Relaxed structures from a DFT study of interstitial Au in CeO2 (Fm-3m)

They can include metastable forms and reference structures, such as a clean host or a free molecule. Learned potentials proposed many of the starting structures, and made any amorphous part.

A periodic cell (AuCe39O78, charge +1), relaxed in r2SCAN:
118
Lattice="-8.1565 5.4377 8.1565 -8.1565 -8.1565 5.4377 8.1565 5.4377 8.1565" pbc="T T T"
O -1.364 -1.357 1.364
Ce -2.718 0.001 2.719
O -4.036 1.322 4.036
O -4.075 -4.078 4.078
O -4.082 -1.392 4.085
O -1.361 -1.361 4.085
O -1.322 1.362 4.082
O 1.369 1.359 4.077
Ce -5.439 -5.42 5.446
Ce -2.705 -2.736 5.443
Ce -5.438 -0.167 5.439
Ce 0.019 -0.017 5.444
Au -5.441 2.723 5.438
Ce -2.549 2.719 5.437
Ce 2.718 2.719 5.437
O -6.795 -6.8 6.793
O -6.798 -4.09 6.799
O -4.08 -4.09 6.8
O -6.796 -1.398 6.795
O -4.081 -1.397 6.795
O -1.357 -1.363 6.799
O -6.84 1.316 6.837
O -4.038 1.318 6.836
O -1.322 1.363 6.795
O 1.367 1.359 6.797
O -6.843 4.116 6.841
O -4.039 4.117 6.837
O -1.324 4.077 6.794
O 1.367 4.078 6.798
O 4.066 4.079 6.799
Ce -8.137 -5.444 8.139
Ce 2.717 5.419 8.138
Ce -5.439 -2.737 8.175
Ce -8.159 0 8.156
Ce -2.718 0.001 8.155
Ce 0.019 2.726 8.174
Ce -2.718 5.437 8.156
Ce 8.153 5.437 8.156
Ce -5.439 2.72 8.326
O -9.477 -4.082 9.517
O -6.788 -4.077 9.516
O -4.088 -4.077 9.516
O -9.514 -1.355 9.515
O -6.794 -1.356 9.513
O -4.083 -1.355 9.514
O -1.363 -1.355 9.513
O -9.516 1.367 9.518
O -4.082 1.366 9.549
O -1.362 1.367 9.518
O 1.359 1.372 9.514
O -1.357 4.081 9.52
O 1.361 4.082 9.52
O 4.074 4.081 9.519
O -6.797 1.367 9.55
O -6.796 4.076 9.554
O -4.082 4.076 9.554
Ce -8.138 -2.701 10.869
Ce -2.74 -2.701 10.87
Ce -10.861 0.018 10.87
Ce -5.439 -0.008 10.893
Ce -0.016 0.018 10.87
Ce -8.173 2.724 10.893
Ce -2.705 2.724 10.892
Ce 2.717 2.702 10.867
Ce -0.002 5.439 10.875
Ce -5.438 5.457 10.893
O -9.518 -1.357 12.228
O -6.799 -1.361 12.223
O -4.079 -1.362 12.222
O -1.36 -1.357 12.227
O -12.238 -1.326 12.228
O -9.517 1.359 12.236
O -6.802 1.359 12.235
O -4.075 1.359 12.235
O -1.36 1.36 12.234
O 1.354 1.36 12.235
O 1.361 4.046 12.242
O -6.798 4.08 12.247
O -4.079 4.08 12.245
O -1.36 4.077 12.242
O -4.089 6.797 12.233
O -1.398 6.799 12.237
O 1.318 6.76 12.194
Ce -8.172 -0.005 13.577
Ce -2.705 -0.005 13.576
Ce -5.439 2.727 13.576
Ce -0.015 2.702 13.6
Ce -2.74 5.42 13.6
Ce -0.174 8.156 13.595
O -12.239 -1.363 14.949
O -9.52 -1.361 14.95
O -6.795 -1.357 14.915
O -4.081 -1.357 14.915
O -1.357 -1.361 14.948
O -6.795 1.352 14.921
O -4.081 1.353 14.919
O -1.4 9.514 14.95
O -9.516 1.353 14.952
O -1.361 1.353 14.952
O -6.794 4.075 14.956
O -4.082 4.076 14.956
O -1.363 4.074 14.955
O -4.089 6.797 14.953
O -1.399 6.801 14.952
Ce -5.437 -0.001 16.143
Ce -10.896 -0.006 16.295
Ce -8.159 2.719 16.314
Ce -2.717 2.719 16.314
Ce -5.439 5.457 16.294
Ce -2.74 8.163 16.33
O -6.837 1.403 17.633
O -4.035 1.404 17.632
O -9.555 1.356 17.675
O -6.796 4.118 17.675
O -4.082 4.118 17.674
O -4.08 6.81 17.67
Ce -5.438 2.89 19.03
O -6.795 4.112 20.384

A periodic cell (AuCe39O78, atomic moments summing to 1 μB), relaxed in r2SCAN:
118
Lattice="-8.1565 5.4377 8.1565 -8.1565 -8.1565 5.4377 8.1565 5.4377 8.1565" pbc="T T T"
O -1.363 -1.361 1.364
Ce -2.718 0.001 2.72
O -4.025 1.311 4.024
O -4.075 -4.078 4.078
O -4.079 -1.398 4.081
O -1.358 -1.363 4.086
O -1.315 1.359 4.08
O 1.371 1.358 4.079
Ce -5.438 -5.423 5.444
Ce -2.707 -2.735 5.442
Ce -5.438 -0.158 5.439
Ce 0.019 -0.015 5.444
Au -5.437 2.721 5.438
Ce -2.557 2.719 5.438
Ce 2.719 2.719 5.437
O -6.793 -6.8 6.797
O -6.797 -4.094 6.798
O -4.08 -4.093 6.799
O -6.798 -1.405 6.796
O -4.078 -1.405 6.796
O -1.357 -1.363 6.796
O -6.851 1.304 6.846
O -4.027 1.305 6.848
O -1.314 1.361 6.798
O 1.371 1.36 6.798
O -1.314 4.08 6.796
O 1.371 4.078 6.796
O 4.065 4.079 6.796
O -6.852 4.127 6.852
O -4.025 4.128 6.852
Ce -8.138 -5.444 8.141
Ce 2.718 5.422 8.138
Ce -5.438 -2.737 8.171
Ce -8.158 0 8.155
Ce -2.718 0.001 8.155
Ce 0.019 2.725 8.172
Ce -2.718 5.437 8.155
Ce 8.154 5.436 8.155
Ce -5.439 2.719 8.315
O -9.47 -4.079 9.514
O -6.785 -4.079 9.515
O -4.09 -4.079 9.515
O -9.514 -1.355 9.518
O -6.792 -1.36 9.512
O -4.084 -1.359 9.513
O -1.363 -1.355 9.517
O -9.519 1.368 9.52
O -1.358 1.368 9.521
O 1.36 1.374 9.514
O -1.357 4.076 9.519
O 1.364 4.082 9.516
O 4.073 4.081 9.515
O -6.799 1.363 9.556
O -4.079 1.363 9.555
O -6.798 4.077 9.561
O -4.08 4.077 9.562
Ce -8.137 -2.704 10.869
Ce -2.738 -2.704 10.869
Ce -10.864 0.017 10.871
Ce -5.438 -0.007 10.89
Ce -0.012 0.016 10.871
Ce -8.17 2.724 10.892
Ce -2.707 2.723 10.891
Ce 2.718 2.704 10.869
Ce -0.001 5.439 10.875
Ce -5.438 5.453 10.893
O -9.514 -1.355 12.226
O -6.797 -1.361 12.22
O -4.079 -1.361 12.22
O -1.362 -1.355 12.226
O -12.235 -1.32 12.231
O -9.517 1.359 12.235
O -6.8 1.359 12.234
O -4.076 1.359 12.235
O -1.36 1.359 12.234
O 1.355 1.359 12.235
O 1.359 4.039 12.238
O -6.797 4.08 12.249
O -4.079 4.079 12.248
O -1.362 4.074 12.242
O 1.306 6.747 12.18
O -4.09 6.796 12.235
O -1.405 6.795 12.235
Ce -8.169 -0.004 13.577
Ce -2.707 -0.005 13.577
Ce -5.438 2.726 13.578
Ce -0.012 2.702 13.599
Ce -2.738 5.423 13.6
Ce -0.162 8.156 13.594
O -9.519 -1.358 14.95
O -6.797 -1.358 14.907
O -4.079 -1.359 14.908
O -1.357 -1.358 14.949
O -9.518 1.351 14.949
O -6.797 1.356 14.914
O -4.078 1.356 14.913
O -1.358 1.351 14.949
O -12.24 -1.363 14.953
O -6.791 4.078 14.956
O -4.083 4.079 14.956
O -1.362 4.074 14.951
O -4.09 6.798 14.953
O -1.405 6.798 14.955
O -1.405 9.517 14.952
Ce -5.437 -0.001 16.154
Ce -10.895 -0.006 16.297
Ce -8.158 2.718 16.314
Ce -2.717 2.718 16.314
Ce -5.438 5.456 16.298
Ce -2.738 8.163 16.328
O -6.849 1.414 17.622
O -4.024 1.416 17.623
O -9.562 1.358 17.671
O -6.798 4.125 17.673
O -4.078 4.125 17.672
O -4.079 6.812 17.671
Ce -5.437 2.878 19.03
O -6.797 4.117 20.387

A periodic cell (AuCe39O78, charge +2, atomic moments summing to 0.9 μB), relaxed in r2SCAN:
118
Lattice="-8.1565 5.4377 8.1565 -8.1565 -8.1565 5.4377 8.1565 5.4377 8.1565" pbc="T T T"
O -1.371 -1.361 1.373
Ce -2.705 -0.009 2.715
O -3.959 1.313 4.032
O -4.076 -4.115 4.076
O -4.079 -1.418 4.1
O -1.358 -1.376 4.091
O -1.279 1.346 4.064
O 1.402 1.356 4.068
Ce -5.431 -5.426 5.446
Ce -2.698 -2.756 5.448
Ce 0.034 -0.025 5.439
Au -5.437 2.719 5.438
Ce -2.528 2.677 5.386
Ce 2.719 2.719 5.438
Ce -5.397 -0.193 5.478
O -4.224 3.94 6.652
O -6.78 -6.806 6.784
O -6.787 -4.095 6.795
O -4.07 -4.111 6.803
O -6.782 -1.402 6.806
O -4.065 -1.431 6.811
O -1.348 -1.374 6.801
O -4.057 1.256 6.815
O -1.323 1.355 6.779
O 1.365 1.363 6.794
O -6.916 4.124 6.844
O -1.404 4.077 6.799
O 1.329 4.078 6.802
O 4.036 4.082 6.807
O -6.846 1.324 6.912
Ce -8.118 -5.442 8.131
Ce -5.438 -2.751 8.187
Ce -8.167 -0.005 8.175
Ce -2.714 -0.014 8.159
Ce 0.008 2.723 8.167
Ce 2.711 5.419 8.15
Ce -5.49 2.682 8.346
O -9.468 -4.094 9.511
O -6.785 -4.081 9.522
O -4.084 -4.081 9.52
O -9.523 -1.366 9.521
O -6.805 -1.369 9.535
O -4.09 -1.357 9.521
O -1.371 -1.345 9.512
O -9.532 1.358 9.526
O -4.098 1.361 9.541
O -1.374 1.378 9.506
O 1.351 1.392 9.511
O -4.076 4.078 9.473
O -1.356 4.101 9.521
O 1.343 4.09 9.525
O 4.062 4.087 9.53
O -6.816 1.349 9.585
O -6.801 4.064 9.563
Ce -8.148 -2.709 10.876
Ce -2.753 -2.694 10.875
Ce -10.866 0.006 10.871
Ce -5.443 -0.015 10.908
Ce -0.021 0.037 10.866
Ce -8.181 2.716 10.907
Ce -2.712 2.722 10.878
Ce 2.712 2.708 10.868
Ce -0.012 5.426 10.866
Ce -5.43 5.457 10.882
O -12.232 -1.404 12.232
O -9.522 -1.367 12.245
O -4.086 -1.361 12.227
O -1.361 -1.343 12.222
O -9.519 1.345 12.246
O -4.072 1.362 12.216
O -1.357 1.374 12.224
O 1.357 1.396 12.238
O -6.79 4.08 12.243
O -4.072 4.083 12.208
O -1.354 4.086 12.226
O 1.357 4.123 12.238
O -4.047 6.797 12.23
O -1.314 6.799 12.233
O -6.804 -1.365 12.262
O -6.804 1.356 12.254
O 1.506 6.936 12.38
Ce -10.864 -2.707 13.604
Ce -0.014 -2.71 13.599
Ce -8.163 -0.004 13.592
Ce -2.695 0.003 13.563
Ce -5.433 2.734 13.563
Ce -0.01 2.713 13.599
Ce -2.728 5.427 13.594
Ce -0.191 8.198 13.647
O -12.218 -1.372 14.944
O -9.52 -1.382 14.949
O -1.348 -1.358 14.941
O -4.075 -1.346 14.907
O -6.778 1.358 14.929
O -4.06 1.37 14.885
O -1.344 1.361 14.943
O -6.785 4.076 14.95
O -4.071 4.088 14.936
O -1.352 4.085 14.949
O -4.09 6.8 14.948
O -6.8 -1.359 14.997
O -9.502 1.341 14.964
O -1.408 6.813 14.959
O -1.44 9.53 14.969
Ce -5.386 0.037 16.124
Ce -10.884 -0.005 16.303
Ce -8.161 2.733 16.311
Ce -2.708 2.724 16.295
Ce -5.438 5.47 16.283
Ce -2.757 8.161 16.339
O -4.03 1.395 17.559
O -9.553 1.364 17.691
O -6.82 1.463 17.655
O -6.811 4.15 17.66
O -4.093 4.122 17.664
O -4.089 6.814 17.676
Ce -5.479 2.912 18.992
O -6.796 4.136 20.37

A periodic cell (AuCe39O78, charge +4, atomic moments summing to 0.9 μB), relaxed in r2SCAN:
118
Lattice="-8.1565 5.4377 8.1565 -8.1565 -8.1565 5.4377 8.1565 5.4377 8.1565" pbc="T T T"
O -1.36 -1.379 1.364
Ce -2.688 -0.041 2.7
O -3.917 1.191 4.003
O -4.072 -4.153 4.072
O -4.06 -1.486 4.079
O -1.339 -1.39 4.093
O -1.238 1.337 4.072
O 1.419 1.363 4.075
Ce -2.683 -2.776 5.44
Ce -5.328 -0.225 5.409
Ce 0.062 -0.039 5.437
Ce -2.49 2.606 5.402
Au -5.437 2.719 5.438
Ce 2.719 2.719 5.438
Ce -5.432 -5.402 5.462
O -4.014 1.298 6.745
O -6.622 1.599 6.688
O -4.313 3.902 6.684
O -6.785 -6.77 6.802
O -4.069 -4.086 6.805
O -6.784 -4.039 6.798
O -4.04 -1.409 6.801
O -1.329 -1.391 6.814
O -6.782 -1.29 6.807
O -1.301 1.317 6.798
O 1.394 1.345 6.798
O -1.426 4.051 6.801
O 1.312 4.067 6.791
O 4.019 4.075 6.801
Ce -8.122 -5.426 8.131
Ce 2.706 5.395 8.128
Ce -5.446 -2.727 8.183
Ce -8.19 -0.026 8.2
Ce -2.698 -0.022 8.176
Ce 0.017 2.71 8.167
Ce -5.472 2.757 8.404
O -9.567 -4.089 9.494
O -6.827 -4.072 9.519
O -4.112 -4.063 9.515
O -9.521 -1.369 9.497
O -6.827 -1.361 9.529
O -4.103 -1.333 9.505
O -1.39 -1.328 9.499
O -9.535 1.329 9.53
O -6.835 1.349 9.491
O -4.099 1.382 9.545
O -1.385 1.381 9.513
O 1.349 1.367 9.508
O -4.058 4.113 9.493
O -1.349 4.1 9.53
O 1.342 4.064 9.512
O 4.066 4.052 9.511
O -6.792 4.087 9.601
Ce -0.029 5.405 10.845
Ce -8.161 -2.724 10.88
Ce -2.78 -2.679 10.876
Ce -10.88 -0.017 10.874
Ce -5.452 -0.015 10.902
Ce -0.036 0.058 10.873
Ce -8.184 2.713 10.907
Ce -2.711 2.73 10.898
Ce 2.713 2.683 10.851
Ce -5.425 5.481 10.904
O -9.53 -1.381 12.233
O -6.813 -1.373 12.245
O -4.1 -1.357 12.206
O -1.379 -1.329 12.22
O 1.341 -1.233 12.234
O -9.517 1.327 12.238
O -6.8 1.355 12.218
O -1.358 1.393 12.232
O 1.353 1.434 12.24
O -4.062 4.091 12.224
O -1.346 4.1 12.237
O 1.372 4.147 12.217
O -4.031 6.809 12.241
O -1.293 6.824 12.231
O -12.247 -1.429 12.252
O -4.075 1.363 12.251
O -6.776 4.076 12.264
O 1.594 6.974 12.348
Ce -10.847 -2.686 13.624
Ce -0.031 -2.677 13.613
Ce -8.165 -0.011 13.571
Ce -2.691 0.006 13.562
Ce -5.424 2.734 13.568
Ce 0.005 2.735 13.595
Ce -2.714 5.443 13.59
Ce -0.228 8.27 13.63
O -9.527 -1.381 14.94
O -4.083 -1.367 14.869
O -1.358 -1.339 14.949
O -6.776 1.337 14.924
O -1.341 1.39 14.939
O -4.048 4.081 14.941
O -6.817 -1.393 14.977
O -12.217 -1.345 14.958
O -9.491 1.338 14.956
O -4.041 1.371 14.978
O -6.772 4.053 14.965
O -1.354 4.088 14.973
O -4.047 6.792 14.951
O -1.307 6.809 14.975
O -1.48 9.539 14.959
O 1.199 9.685 15.028
Ce -5.404 -0.038 16.066
Ce -10.892 0.009 16.302
Ce -8.177 2.741 16.294
Ce -2.686 2.746 16.269
Ce -5.429 5.446 16.286
Ce -2.753 8.145 16.338
O -9.573 1.403 17.672
O -6.861 1.421 17.725
O -4.094 4.01 17.663
O -6.835 4.128 17.669
O -4.091 6.758 17.671
O -4.253 1.119 17.782
Ce -5.547 2.944 19.06

A periodic cell (AuCe39O78, charge +5), relaxed in r2SCAN:
118
Lattice="-8.1565 5.4377 8.1565 -8.1565 -8.1565 5.4377 8.1565 5.4377 8.1565" pbc="T T T"
O -1.365 -1.387 1.37
Ce -2.683 -0.048 2.683
O -3.916 1.188 3.925
O -4.067 -4.149 4.076
O -4.069 -1.499 4.072
O -1.344 -1.385 4.103
O -1.223 1.347 4.066
O 1.424 1.369 4.082
Ce -2.681 -2.764 5.441
Ce -5.355 -0.255 5.367
Ce 0.055 -0.038 5.437
Ce -2.458 2.636 5.359
Au -5.436 2.721 5.44
Ce 2.72 2.72 5.439
Ce -8.189 -8.106 5.476
Ce -5.424 -5.383 5.476
O -4.197 1.484 6.542
O -6.678 1.634 6.684
O -4.343 3.961 6.676
O -6.77 -6.756 6.81
O -6.777 -4.026 6.799
O -4.062 -4.043 6.811
O -1.323 -1.394 6.825
O -6.785 -1.286 6.797
O -4.027 -1.324 6.801
O -1.381 1.309 6.799
O 1.358 1.341 6.801
O -1.424 4.058 6.79
O 1.309 4.062 6.787
O 4.016 4.071 6.797
O -6.956 4.251 6.953
Ce -8.105 -5.417 8.124
Ce 2.704 5.384 8.117
Ce -5.438 -2.713 8.183
Ce -8.195 -0.032 8.213
Ce -2.685 -0.032 8.2
Ce 0.007 2.703 8.161
Ce -5.517 2.807 8.419
O -9.541 -4.071 9.476
O -6.802 -4.059 9.516
O -4.076 -4.058 9.515
O -9.513 -1.364 9.5
O -6.817 -1.349 9.527
O -4.093 -1.329 9.502
O -1.392 -1.323 9.493
O -9.536 1.328 9.545
O 1.346 1.328 9.505
O -6.84 1.364 9.503
O -4.098 1.388 9.474
O -1.385 1.376 9.513
O 1.327 4.041 9.499
O 4.055 4.039 9.507
O -4.069 4.131 9.491
O -1.359 4.098 9.521
O -6.803 4.104 9.645
Ce 2.708 2.667 10.841
Ce -0.039 5.392 10.836
Ce -8.148 -2.716 10.885
Ce -2.772 -2.679 10.879
Ce -10.868 -0.01 10.882
Ce -5.446 -0.009 10.898
Ce -0.033 0.049 10.876
Ce -8.187 2.714 10.925
Ce -2.719 2.731 10.888
Ce -5.419 5.494 10.918
O -9.513 -1.374 12.245
O -6.805 -1.369 12.244
O -4.094 -1.356 12.185
O -1.371 -1.331 12.213
O 1.354 -1.218 12.244
O -4.076 1.368 12.222
O -1.36 1.39 12.221
O 1.353 1.432 12.241
O -4.068 4.09 12.228
O -1.358 4.096 12.228
O 1.354 4.131 12.196
O -4.025 6.816 12.248
O -1.292 6.821 12.246
O -12.226 -1.409 12.276
O -9.511 1.332 12.252
O -6.795 1.353 12.252
O -6.778 4.077 12.287
O 1.627 6.918 12.36
Ce -2.685 0.007 13.547
Ce -10.833 -2.669 13.636
Ce -8.153 -0.01 13.586
Ce -5.426 2.73 13.576
Ce -0.004 2.731 13.59
Ce -2.724 5.436 13.588
Ce -0.258 8.242 13.676
O -4.068 -1.383 14.828
O -1.35 -1.33 14.947
O -1.336 1.393 14.928
O -4.053 4.071 14.946
O -9.513 -1.377 14.952
O -6.803 -1.41 14.982
O -12.199 -1.319 14.973
O -9.487 1.344 14.959
O -6.773 1.333 15
O -4.032 1.357 14.97
O -6.777 4.05 14.97
O -1.358 4.085 14.972
O -4.071 6.781 14.956
O -1.332 6.793 14.996
O -1.493 9.531 14.969
Ce -5.355 -0.087 16.053
Ce -10.88 0.019 16.311
Ce -8.185 2.752 16.272
Ce -2.678 2.753 16.26
Ce -5.434 5.434 16.288
Ce -2.766 8.138 16.349
O -9.492 1.412 17.674
O -6.844 4.048 17.671
O -4.087 4.007 17.675
O -4.095 6.748 17.674
O -4.195 1.087 17.789
O -6.676 1.24 17.931
Ce -5.517 2.977 19.105

A periodic cell (AuCe20O40, charge +5), relaxed in HSE06:
61
Lattice="-2.7188 5.4377 8.1565 8.1565 5.4377 2.7188 -8.1565 5.4377 -2.7188" pbc="T T T"
O -6.787 6.807 -1.483
Ce -2.736 2.715 -0.003
Ce -5.415 5.429 -0.005
Ce -0.05 5.39 0.05
Ce -2.735 8.152 -0.003
O -6.639 6.569 1.199
O -4.063 4.053 1.341
O -1.354 6.736 1.346
O 1.315 6.784 1.325
O -1.428 9.468 1.344
O -1.342 4.044 1.395
O 1.371 4.083 1.388
O 4.04 4.13 1.367
O -3.967 6.778 1.396
O -4.125 9.519 1.351
O -6.928 9.158 1.48
O 1.316 9.499 1.477
Ce 0.078 2.612 2.468
Ce -2.733 5.426 2.672
Ce 8.101 5.438 2.718
Ce 2.736 5.477 2.664
Ce -5.216 8.07 2.676
Ce -0.077 8.099 2.695
Au -8.173 8.152 2.716
Ce -2.787 10.815 2.656
O -7.129 9.385 3.931
O 4.059 6.771 4.041
O -1.43 9.525 4.045
O 1.332 6.652 4.058
O -4.148 6.773 4.103
O -1.444 6.774 4.054
O 6.751 6.753 4.131
O 1.326 9.306 4.131
O -4.177 9.516 4.079
O -4.012 12.226 4.072
O -9.707 9.736 4.232
O -1.061 12.358 4.22
O -1.224 3.945 4.371
Ce 2.758 8.108 5.401
Ce 0.06 10.588 5.359
Ce -0.093 5.718 5.511
Ce -2.79 8.197 5.468
Ce -5.402 10.927 5.495
Ce -2.973 13.672 5.474
O 1.192 12.36 6.499
O -1.358 6.999 6.739
O -6.783 9.552 6.738
O -1.261 12.585 6.671
O -4.126 6.814 6.81
O 1.398 6.78 6.825
O -4.092 9.533 6.829
O 1.412 9.532 6.816
O 4.115 9.533 6.767
O -1.364 9.653 6.812
O -4.064 12.223 6.8
O -6.761 12.275 6.806
Ce 0.045 8.205 8.173
Ce 2.701 10.879 8.198
Ce -0.111 13.693 8.402
O 3.934 9.526 9.474
O 1.309 12.261 9.474

A periodic cell (AuCe20O40, charge +4, net moment 1 μB), relaxed in HSE06 with forces of up to 0.12 eV/Å left:
61
Lattice="-2.7188 5.4377 8.1565 8.1565 5.4377 2.7188 -8.1565 5.4377 -2.7188" pbc="T T T"
O -6.79 6.806 -1.441
Ce -2.719 2.718 -0.003
Ce -5.402 5.426 0.008
Ce -0.024 5.423 0.026
Ce -2.719 8.155 -0.003
O -4.049 4.042 1.348
O -1.32 4.051 1.334
O -6.615 6.583 1.278
O 1.342 6.787 1.331
O -1.403 9.48 1.343
O 1.377 4.087 1.382
O 4.049 4.123 1.36
O -3.96 6.772 1.389
O -1.33 6.75 1.353
O 4.039 6.823 1.379
O -4.117 9.499 1.358
O 1.353 9.505 1.436
O -6.96 9.208 1.471
Ce 0.054 2.661 2.479
Ce -2.697 5.415 2.703
Ce 2.743 5.451 2.687
Ce -5.218 8.041 2.703
Ce -0.039 8.132 2.692
Au -8.156 8.156 2.716
Ce -2.77 10.821 2.662
O -7.072 9.331 3.951
O 1.352 6.666 4.059
O -4.045 6.783 4.092
O 4.07 6.758 4.066
O 6.764 6.766 4.118
O -1.377 6.864 4.063
O 1.35 9.346 4.115
O -4.153 9.514 4.08
O -1.398 9.583 4.051
O -4.003 12.235 4.07
O -1.392 4.13 4.163
O -9.698 9.728 4.154
O -1.085 12.418 4.2
Ce 2.752 8.101 5.407
Ce 0.095 10.633 5.396
Ce -2.938 13.708 5.448
Ce -0.094 5.678 5.474
Ce -2.752 8.21 5.463
Ce -5.386 10.928 5.488
O 1.392 12.182 6.706
O -1.196 12.541 6.679
O 1.398 6.728 6.819
O -4.107 6.831 6.803
O -1.35 6.966 6.754
O 1.377 9.447 6.806
O -6.763 9.545 6.751
O 4.045 9.528 6.778
O -4.07 9.554 6.804
O -1.352 9.646 6.81
O -4.039 12.25 6.793
O -6.753 12.269 6.807
Ce 0.039 8.18 8.177
Ce 2.696 10.896 8.166
Ce -0.054 13.651 8.39
O 3.96 9.539 9.481
Ce 5.402 10.886 10.862

A periodic cell (AuCe20O40, charge +3), relaxed in HSE06 with forces of up to 0.17 eV/Å left:
61
Lattice="-2.7188 5.4377 8.1565 8.1565 5.4377 2.7188 -8.1565 5.4377 -2.7188" pbc="T T T"
O -6.803 6.808 -1.414
Ce -2.719 2.719 -0.004
Ce -5.407 5.418 0.013
Ce -0.019 5.442 0.009
Ce -2.718 8.156 -0.003
O -4.062 4.029 1.335
O -1.313 4.055 1.276
O -6.61 6.565 1.337
O -1.324 6.774 1.337
O 1.346 6.783 1.33
O 1.373 4.09 1.384
O 4.043 4.1 1.377
O -3.985 6.784 1.359
O 4.032 6.818 1.436
O -4.124 9.489 1.372
O -1.401 9.496 1.354
O 1.365 9.502 1.408
O -7.012 9.237 1.463
Ce 0.012 2.699 2.481
Ce -2.697 5.425 2.702
Ce 2.739 5.432 2.704
Ce -5.235 8.007 2.736
Au -8.157 8.155 2.716
Ce -0.031 8.151 2.687
Ce -2.773 10.827 2.675
O -1.518 4.278 4.034
O -7.036 9.259 3.962
O 1.359 6.666 4.051
O 4.066 6.742 4.087
O -3.986 6.805 4.082
O 6.752 6.774 4.115
O -1.333 6.949 4.081
O 1.351 9.352 4.103
O -4.148 9.513 4.081
O -1.389 9.636 4.064
O -9.702 9.747 4.094
O -4.008 12.236 4.07
O -1.12 12.489 4.188
Ce -0.123 5.654 5.434
Ce 2.742 8.086 5.409
Ce 0.124 10.659 5.435
Ce -2.921 13.741 5.414
Ce -2.742 8.225 5.462
Ce -5.384 10.923 5.475
O -1.145 12.512 6.689
O 1.389 6.676 6.806
O -4.095 6.844 6.816
O -1.35 6.959 6.767
O 1.332 9.362 6.789
O -6.753 9.538 6.753
O 3.987 9.506 6.787
O -4.066 9.57 6.782
O -1.358 9.646 6.817
O 1.518 12.034 6.836
O -6.755 12.253 6.798
O -4.031 12.26 6.779
Ce -2.749 5.456 8.138
Ce 0.031 8.159 8.184
Ce 2.697 10.886 8.167
Ce -0.011 13.612 8.388
O 3.986 9.528 9.509

A periodic cell (AuCe20O40, charge +2, net moment 1 μB), relaxed in HSE06:
61
Lattice="-2.7188 5.4377 8.1565 8.1565 5.4377 2.7188 -8.1565 5.4377 -2.7188" pbc="T T T"
O -6.808 6.803 -1.414
O -4.091 6.785 -1.347
Ce -2.719 2.718 -0.003
Ce -5.43 5.446 0.016
Ce -2.718 8.156 -0.004
O -4.069 4.058 1.344
O -1.341 4.068 1.315
O 1.36 4.079 1.276
O -6.657 6.75 1.308
O -1.329 6.799 1.336
O -1.348 9.526 1.342
O 4.047 4.075 1.377
O -3.997 6.783 1.364
O 1.359 6.794 1.437
O 4.061 6.806 1.397
O -4.02 9.495 1.391
O 1.371 9.509 1.408
Ce 0.054 2.756 2.516
Ce -2.68 5.424 2.71
Ce 2.716 5.409 2.739
Ce -5.248 8.097 2.69
Au -8.156 8.156 2.716
Ce -0.025 8.177 2.701
Ce -2.721 10.874 2.69
O -6.962 9.347 3.928
O 1.413 4.088 3.958
O -1.378 4.21 4.042
O -4.048 6.799 4.072
O 1.346 6.816 4.112
O 4.082 6.767 4.091
O 6.789 6.801 4.113
O -1.363 6.898 4.062
O -4.132 9.52 4.077
O 1.353 9.479 4.111
O -9.655 9.562 4.124
O -1.391 9.596 4.053
O -4.024 12.23 4.074
O -1.194 12.402 4.223
Ce -0.042 5.636 5.399
Ce 2.754 8.129 5.416
Ce -2.753 8.182 5.453
Ce 0.043 10.676 5.471
Ce -5.436 10.876 5.46
Ce -2.909 13.652 5.461
O 1.391 6.716 6.816
O -4.087 6.816 6.807
O -1.353 6.832 6.759
O 1.364 9.414 6.808
O -6.788 9.51 6.756
O -4.082 9.544 6.778
O -1.346 9.495 6.757
O 4.048 9.512 6.797
O 1.378 12.101 6.828
O -4.136 12.253 6.76
O -1.412 12.223 6.911
Ce -2.715 10.903 8.131
Ce 0.026 8.134 8.167
Ce 2.681 10.887 8.16
Ce -0.055 13.556 8.354
O 3.997 9.529 9.505
Ce 5.43 10.864 10.854

A periodic cell (AuCe20O40, charge +1), relaxed in HSE06:
61
Lattice="-2.7188 5.4377 8.1565 8.1565 5.4377 2.7188 -8.1565 5.4377 -2.7188" pbc="T T T"
O -6.807 6.802 -1.401
O -4.098 6.792 -1.352
O -4.09 4.064 -1.318
Ce -2.716 2.717 -0.002
Ce -5.439 5.46 0.029
Ce -2.719 8.155 -0.002
O -1.344 4.066 1.312
O 1.349 4.072 1.315
O -6.741 6.756 1.315
O -1.341 6.792 1.347
O -1.339 9.518 1.346
O -4.067 4.081 1.375
O 4.057 4.08 1.368
O -4.034 6.807 1.371
O 1.371 6.802 1.398
O 4.065 6.807 1.402
O -4.031 9.503 1.371
O 1.372 9.509 1.397
Ce 0.011 2.718 2.535
Ce -2.686 5.413 2.717
Ce 2.718 5.412 2.749
Au -8.162 8.16 2.715
Ce -5.26 8.155 2.724
Ce -0.016 8.157 2.697
Ce -2.687 10.899 2.719
O -1.398 4.117 4.02
O 1.419 4.115 4.03
O 6.811 6.807 4.032
O -1.4 12.195 4.021
O -4.039 6.801 4.063
O -1.34 6.821 4.075
O 1.36 6.819 4.096
O 4.088 6.793 4.095
O -4.042 9.509 4.065
O -1.341 9.493 4.074
O 1.359 9.492 4.095
O -9.575 9.553 4.12
O -6.758 9.554 4.127
O -4.118 12.239 4.086
Ce 0.001 5.611 5.434
Ce -2.738 8.157 5.449
Ce 2.738 8.157 5.419
Ce 0 10.704 5.435
Ce -5.471 10.849 5.433
Ce -2.903 13.592 5.427
O -4.088 6.793 6.774
O -1.358 6.82 6.774
O 1.341 6.82 6.794
O -4.088 9.519 6.775
O -1.36 9.492 6.774
O 1.341 9.494 6.795
O 4.04 9.509 6.805
O -4.124 12.245 6.78
O -1.412 12.194 6.838
O 1.403 12.197 6.849
Ce -2.716 10.9 8.121
Ce 0.016 8.157 8.172
Ce 2.687 10.899 8.152
Ce -0.009 13.592 8.335
O 4.031 9.503 9.499
Ce 5.439 10.851 10.84
